moissanite-6H (SiC) by RPBE => formation energy -0.27 eV/atom; vs experiment: formation enthalpy = -65.2 kJ/mol, or -0.338 eV/atom (6H, 298 K)
W2Se3Te [Pmc21] by PET-OMat-S+D3(BJ) (machine-learned potential) => formation energy -0.42 eV/atom
HfZr2TiO8 [P-4m2] by PBE => mean atomic volume 11.2 Å³/atom
BaSi2 [P6/mmm] by PBE => electronic DOS in a window of about ±0.2 eV centered on the Fermi energy 0.611 states/eV per atom, average electron speed at the Fermi level 5.591 10⁵ m/s
monoclinic Ga2O3, uniaxial strain ε = +3% along [100] by PET-OMat-S (machine-learned potential) => strain energy per atom 4.230 meV/atom, longitudinal stress in uniaxial tension (+) or compression (−) 4.082 GPa
Mg2Zn3O5 [R3m] by mBJ => hole effective mass mh* harmonically averaged over directions 1.401 m₀
SrCaTi2O6 [I-42m] by r²SCAN+D3(BJ)-ATM (remark: doubtful) => hole effective mass mh* harmonically averaged over directions 1.802 m₀
NbP [I41md], +1% biaxial strain parallel to (001) by PBE => mean atomic volume 16.1 Å³/atom
TiN, uniaxial strain ε = +1.5% along [111] by GFN1-xTB (tight binding) => strain energy per atom 1.979 meV/atom, longitudinal stress in uniaxial tension (+) or compression (−) 3.917 GPa
HfTiSi [F-43m] by PBEsol (remark: doubtful: it includes the strain energy of another functional's geometry) => formation energy 0.51 eV/atom
ZrSSe, ultrathin sheet by PBE+SOC => IP 5.69 eV
Cs2PdF6 [Fm-3m] by r2SCAN => mean atomic volume 20.2 Å³/atom; vs experiment: volume = 20.25 Å³/atom (diffraction)
TiVSe2Te2, ultrathin sheet, biaxial strain ε∥ = +2% by PBEsol => mean distance to the closest neighbouring atom 2.567 Å, height difference Δz between the highest and lowest atoms 3.252 Å, shortest center-to-vertex distance in the Ti coordination polyhedron 2.497 Å, maximum distance from Ti to its first-shell neighbors 2.780 Å
SrRuO3 [I4/mcm] by r2SCAN => electronic DOS in a window of about ±0.2 eV centered on the Fermi energy 0.255 states/eV per atom, degree of spin polarisation around EF -87.26 %, largest local spin magnetic moment μ_spin 1.428 μB; vs experiment: SrRuO3 (perovskite, Pnma): ordered moment = 1.4 μB (for Ru, neutron diffraction)
TiNbMo2 [P2/m] by TPSS => calculated energy gap 0.00 eV
YInAl2O6 [P-3m1], with the lattice vectors of ScInAl2O6 by PBEsol => hole effective mass mh* harmonically averaged over directions 1.581 m₀